When RuRhPtNi (Pmmm) is calculated with SevenNet-0 (machine-learned potential), the Voigt–Reuss–Hill shear modulus is 74.51 GPa, the Hill-averaged Young's modulus is 203.6 GPa, the ν_VRH is 0.366, the longitudinal wave velocity of the polycrystalline aggregate is 5.039 km s⁻¹, the transverse acoustic velocity v_T in polycrystalline form is 2.316 km s⁻¹ and the Debye temperature (elastic) is 324.9 K.
When cubic Sc3TlN (Pm-3m, #221) is calculated with PBE, the V/N is 17.8 Å3/atom.
When MgCdGa2Al2O8 (Imm2) (+2% uniaxial strain along [100]) is calculated with r2SCAN, the total energy per atom referenced to zero strain is 2.688 meV/atom and the σ_uniaxial (tensile > 0) is 4.200 GPa.
We ran PBEsol on α-quartz SiO2 (under biaxial strain of -2% in the (0001) plane) (remark: without LO-TO splitting) and found that its highest phonon wavenumber at q = 0 (without LO–TO splitting) is 1135 cm-1. Measurements on unstrained SiO2 (P3221) find a highest zone-centre phonon of 1157 cm⁻¹ (1.5 K, infrared reflectivity fit).
We ran r2SCAN+rVV10 on rhombohedral SnBiSbTe4 (R3m, #160) and found that its ρ_calc is 7.033 g/cc, its average nearest-neighbor distance ⟨d_NN⟩ is 3.060 Å, its lattice parameter along the a axis is 4.377 Å, its lattice parameter c is 40.98 Å and its average of the 6 shortest interatomic distances from the Te site is 3.242 Å.
We ran PBEsol on YO (F-43m) (-1% biaxial strain in the (110) plane) and found that its V/N is 17.5 Å3/atom.
When tetragonal AgLiCuS2 (I-4m2, #119) (at 2 GPa) is calculated with PBEsol, the average DOS within approximately ±0.2 eV of the Fermi level is 0.542 states/eV per atom.
When rhombohedral AgCrS2 (R3m, #160) (+2% axial strain in the [0001] direction) is calculated with PBEsol, the computed band gap is 0.63 eV.
When trigonal TiPd3Al2 (P-3m1, #164) is calculated with EAM (force field), the lowest zone-centre optic mode frequency (negative when imaginary) is 70.75 cm-1.
When rhombohedral MgCoTi2O6 (R3, #146) (+1.2% axial strain in the [1-100] direction) is calculated with LDA+U, the magnetic moment per atom is 0.30 Bohr magnetons per atom.
We ran r2SCAN+D4 on Ag2InGaTe4 (Ama2) (remark: doubtful: it includes the strain energy of another functional's geometry) and found that its formation energy is -0.26 eV/atom.
When hexagonal Sc2ZnGeO6 (P-6m2, #187) is calculated with RPBE, the direction-averaged hole mass m_h (harmonic mean) is 1.011 mₑ.
When orthorhombic Hf2ZrTaSi4 (Pmm2, #25) is calculated with PBEsol, the computed band gap is 0.00 eV.
When tetragonal ordered InP0.5Sb0.5 (P4/mmm, #123) is calculated with PET-OMat-S (machine-learned potential), the V/N is 25.4 Å3/atom.
We ran PBE on cubic NaAsF6 (Fm-3m, #225) (at the lattice parameters of NaSbF6) and found that its Voigt–Reuss–Hill shear modulus is 4.28 GPa, its Hill-averaged Young's modulus is 11.17 GPa, its elastic stiffness c11 is 23.71 GPa, its elastic stiffness c12 is 2.49 GPa and its elastic stiffness c44 is 2.08 GPa.
We ran PBEsol on orthorhombic ZrTi3V2N6 (Pmm2, #25) and found that its average DOS within approximately ±0.4 eV of the Fermi level is 0.574 states/eV per atom.
When orthorhombic Ta2O5 (Cmmm, #65) (under biaxial strain of -0.5% in the (010) plane) is calculated with LDA, the longest Ta bond length in the first coordination shell is 2.186 Å and the strain along the (010) plane normal is 0.314 %.
When Sc2Ti2O7 (C2/m) (-0.75% uniaxial strain along [100]) is calculated with PBEsol (remark: doubtful), the direction-averaged hole mass m_h (harmonic mean) is 1.291 mₑ.
When trigonal RuIrCo (P3m1, #156) (at 3 GPa) is calculated with SevenNet-0 (machine-learned potential), the V/N is 13.2 Å3/atom.
We ran r2SCAN on orthorhombic ordered InTe0.5S0.5 (Fmmm, #69) (under biaxial strain of -1.6% in the (001) plane) and found that its computed band gap is 0.20 eV.
We ran r2SCAN on orthorhombic Pb2ZrSnO6 (Pmm2, #25) (-0.75% axial strain in the [100] direction) and found that its longest Zr bond length in the first coordination shell is 2.174 Å and its mean ε_trans is 0.200 %.
We ran PBEsol on AlB2-type ScB2 (P6/mmm, #191) and found that its ρ_calc is 3.749 g/cc, its average nearest-neighbor distance ⟨d_NN⟩ is 2.039 Å, its lattice parameter along the a axis is 3.126 Å, its lattice parameter c is 3.484 Å and its average of the 12 shortest interatomic distances from the Sc site is 2.508 Å. Experimentally, it has a density of 3.65 g/cm³ and a = 3.148 Å (AlB2 type, X-ray powder diffraction).
When an atomically thin sheet of ZrSn3S8 (uniaxial strain of +0.75% in the sheet plane, transverse to the shortest primitive vector) is calculated with PBE, the in-plane transverse strain is -0.159 %.
When tetragonal ordered MgS0.8Se0.2 (I-4m2, #119) is calculated with PBEsol, the computed minimum vertical band gap is 2.930 eV.